hybrid DFT (HSE06) gives the (11-20) surface of SrMgZn2 (R-3m) (6.9 Å film) an electronic density of states near the Fermi level (within about 0.2 eV) of 0.653 states/eV per atom. SevenNet-0 (machine-learned potential) gives a neutral carbon interstitial in Ba2Pd6SiP (R-3m) (relative to the pure elements, supercell of 30 atoms) a formation enthalpy of 1.70 eV. MACE-MPA-0+D3(BJ) (machine-learned potential) predicts that the magnesium beryllium nickel oxide Mg3Be3NiO8 (C2/m) (remark: doubtful: the cell and its end members may not have kept one structure) has a ΔE_mix vs. Fm-3m Mg6NiO8 and Fm-3m Be6NiO8 of 109.3 meV per atom. hybrid DFT (HSE06) predicts that K2GeF6 (Fm-3m) has an atomic volume of 16.1 Å^3/atom. In the lab, K2GeF6 (P-3m1) shows a volume of 14.13 Å³/atom (diffraction).